First-principles data

K2SnCl6 [P21/c], +1.6% biaxial strain in the (010) plane by TASK -> m_e* 1.12 m0
rutile HfO2 [P42/mnm] by PET-MAD-S 1.6 (machine-learned potential) (remark: without LO-TO splitting) -> highest phonon wavenumber at q = 0 (without LO–TO splitting) 799 cm-1; vs measured: HfO2 (P21/c): highest zone-centre phonon 773 cm⁻¹ (Raman scattering)
trigonal ordered Mg₀.₅Zn₀.₅O [P3m1, No. 156], (0001)-plane biaxial strain: +1% by HSE06@PBE -> calculated lowest direct bandgap 3.292 eV; vs measured: Mg0.5Zn0.5O (alloy, P63mc): band gap 4.5 eV (film)
HfMo5N6 [C2/m] by PET-OMAD-S (machine-learned potential) -> bulk modulus K 323 GPa
orthorhombic ordered Sn₀.₅Ge₀.₅O [Cmc2₁, No. 36], at p = 2 GPa by LDA -> volume 15 A^3/atom
tetragonal zinc germanium arsenide [P4̄m2, No. 115] by PBE -> formation enthalpy -0.1 eV/atom; vs measured: ZnGeAs2 (I-42d): formation enthalpy -73.2 kJ/mol
vacancy-ordered double perovskite Cs2SnBr6 [Fm-3m] by PBEsol -> lowest optical-branch frequency at the BZ center (negative for an imaginary mode) 30.24 cm-1, birefringence Δn (n_e − n_o) 0.000
tetragonal AlSiGeNbO₈ [I4̄m2, No. 119] by r2SCAN -> m_e* 1.91 m0
rhombohedral PtAuIn₂Ge₂ [R3̄m, No. 166], -1.6% strain applied along the [112̄0] axis by PBE -> c-axis lattice parameter 24.12 Å, calculated density 9.646 g/cc, ⟨d_NN⟩ 2.719 Å, minimum first-shell distance around In 2.769 Å, largest In–ligand distance in the first coordination shell 3.602 Å, mean lateral strain ε_lat 0.761 %
tetragonal LiPt₆Mg [P4/mmm, No. 123] by PET-OMAD-S (machine-learned potential) -> lowest optical-branch frequency at the BZ center (negative for an imaginary mode) 79.75 cm-1
NiAs-type platinum monobismuthide by PBE -> density of electronic states g(E) within roughly 0.2 eV on either side of the Fermi level 0.480 states/eV per atom, mean magnitude of the group velocity on the Fermi surface 8.919 10⁵ m/s
monoclinic ZrTa₃Si₄ [Pm, No. 6] by r2SCAN -> calculated density 9.865 g/cc, ⟨d_NN⟩ 2.520 Å, a-axis lattice constant 5.052 Å, length of lattice vector b 3.788 Å, c-axis lattice parameter 6.567 Å, lattice angle β of the conventional cell 90.76 °
B2 AuMg [Pm-3m] by PBE -> density of electronic states g(E) within roughly 0.2 eV on either side of the Fermi level 0.284 states/eV per atom, mean magnitude of the group velocity on the Fermi surface 12.97 10⁵ m/s
trigonal Ti₃CN₂ [P3̄m1, No. 164] by PET-OMAD-S (machine-learned potential) -> volume 9 A^3/atom
rhombohedral ordered Al₁.₅Ga₀.₅O₃ [R3̄, No. 148], R3̄ configuration, 29% heteroatomic pairs by PBEsol -> calculated density 4.620 g/cc, ⟨d_NN⟩ 1.870 Å, a-axis lattice constant 4.832 Å, c-axis lattice parameter 26.30 Å
Ca2RuO4 [Cmce], +2% biaxial strain in the (001) plane by LDA -> net magnetic moment μ 0.2 μB/atom